First-principles data

| Crystal | Symmetry | measured | Method | Bulk modulus [GPa] |
|---|---|---|---|---|
| orthorhombic La3PS2 | Immm, #71 | - | r2SCAN+rVV10 | 84 |
| monoclinic Ge12Ni19 | C2, #5 | - | DFT (r2SCAN) | 172 |
| tetragonal Mg4Zr3 | I4/mmm, #139 | - | DFT (r2SCAN) | 60 |
| cubic AlFeMnV | F-43m, #216 | - | DFT (r2SCAN) | 115 |
| orthorhombic Al6Fe5Ir | Cmmm, #65 | - | DFT (r2SCAN) | 153 |
| cubic AgMnO3 | Im-3, #204 | - | r2SCAN+U | 192 |
| orthorhombic LaMgY2 | Immm, #71 | - | DFT (r2SCAN) | 36 |
| rhombohedral BiFeO3 | R3c | bulk modulus 100 GPa (powder, synchrotron XRD in a diamond anvil cell at room temperature) | r2SCAN+U | 112 |
| HoNi2Ge2 | I4/mmm | - | DFT (r2SCAN) | 133 |
| tetragonal Pt9RhV2 | P4/mmm, #123 | - | DFT (r2SCAN) | 253 |
| La2CoRhN | P4/mmm | - | DFT (r2SCAN) | 109 |
| tetragonal Ca5Zn3 | P4/mmm, #123 | - | DFT (r2SCAN) | 28 |
| orthorhombic IrMo2Rh | Pmm2, #25 | - | DFT (r2SCAN) | 309 |
| Ti3Ni2RhGa3 | P-62m | - | DFT (r2SCAN) | 166 |
| hexagonal CuHfSn | P63mc, #186 | - | DFT (r2SCAN) | 115 |
| tetragonal Ag4Au3Ba2In | P-4m2, #115 | - | DFT (r2SCAN) | 59 |